Task: estimate the PW91 result for Mn2Al2PbSn (No. 99).
Answer: average DOS within approximately ±0.2 eV of the Fermi level 0.611 states/eV per atom, spin polarisation near the Fermi level -61.66 % and maximum spin magnetic moment on a single atom 1.709 Bohr magnetons

Task: estimate the DFT (LDA) result for Ti2NiCu (No. 11) (+1.5% [001] uniaxial strain).
Answer: d_max from Cu to its first coordination shell 2.644 Å and ⟨ε⊥⟩ -0.482 %

Task: estimate the DFT (LDA) result for ThO2 (No. 141).
Answer: total energy relative to the CaF₂-type structure 325.9 meV atom⁻¹

Task: estimate the DFT-PBEsol result for Fe6PtPd (No. 123) (+3.6% [100]/[001] shear strain).
Answer: average DOS within approximately ±0.2 eV of the Fermi level 1.131 states/eV per atom, spin polarisation near the Fermi level -52.59 %, maximum spin magnetic moment on a single atom 2.668 Bohr magnetons, E_strain 4.337 meV atom⁻¹ and shear stress τ 3.175 GPa

Task: estimate the LAK result for a 2D sheet of ordered SnS0.5Te0.5 (under an in-plane biaxial strain of +4%).
Answer: ionisation energy 4.53 eV

Task: estimate the HSE06@PBE result for PbZrO3 (P4mm) (-2.25% biaxial strain in the (001) plane).
Answer: computed band gap Eg 3.19 eV

Task: estimate the AM05 result for Cu7Zn (P2/m).
Answer: computed band gap Eg 0.00 eV

Q: What does SCAN give for LiH (No. 225)?
A: The average volume per atom is 8.1 A^3/atom.
In experiments on LiH (Fm-3m), the volume is 8.16 Å³/atom (diffraction).

Q: What does DFT-PBEsol give for ordered CdS0.6Se0.4 (No. 160) (at 2 GPa)?
A: The orientationally averaged effective hole mass (harmonic average) is 0.222 m0.

Q: What does LAK give for InBTeF4 (No. 216)?
A: The computed band gap Eg is 0.00 eV.

Task: estimate the DFT-PBEsol result for ordered Hg0.5Zn0.5S (No. 186).
Answer: electron effective mass m* 0.06 m0

Q: What does PBE+D3(BJ) give for BiSbSTe2 (No. 160)?
A: The lowest q = 0 optical phonon frequency ν_opt (minus sign if imaginary) is 47.17 1/cm.